DFT results

Crystal, Symmetry, experimental value, Method, Mean atomic volume [Å3/atom]
Ru₄NiAl₅, #12, -, PET-OMat-S (machine-learned potential), 13
SrZn₂, #194, SrZn2 (Imma): volume = 24.28 Å³/atom (diffraction), MACE-MPA-0 (machine-learned potential), 23
NiGe₄, #125, -, PBEsol, 16
B5P2AsBi2, P1, -, PBEsol, 15
NbCoGe, #62, -, PET-OMat-S (machine-learned potential), 14
TiVMo₂Pd₂, #74, -, PBEsol, 15
Ti₂CoZn, #123, -, PET-OMat-S (machine-learned potential), 14
cubic BaF₂, #225, volume = 19.86 Å³/atom (diffraction), HISS, 20
Na₃SbO₄, #91, Na3SbO4 (P2/c): volume = 12.21 Å³/atom (diffraction), HSE06, 12
Cu2InSe2S, Cc, -, r2SCAN, 22
TmMn₂Ge₂, #139, -, PBEsol, 16
Cu₂CdSiS₂Se₂, #42, -, PBEsol, 20